First-principles data

As measured, unstrained CuGaS2 (chalcopyrite, I-42d) has a highest zone-centre phonon of 372 cm⁻¹ (Raman spectroscopy). According to PBEsol, CuGaS2 (space group No. 115) (at the lattice parameters of CuGaSe2) (remark: without LO-TO splitting) has a highest zone-center phonon frequency of 270 cm⁻¹.
At the TASK level, LaSc5O9 (space group No. 8) (-2.4% uniaxial strain parallel to [010]) shows a theoretical smallest direct gap of 4.503 eV.
According to PBEsol, Ti5Ir (space group No. 65) has a bulk modulus of 147 GPa.
According to PBEsol, BaSnS2 (space group Pm) has a formation energy of -1.35 eV per atom.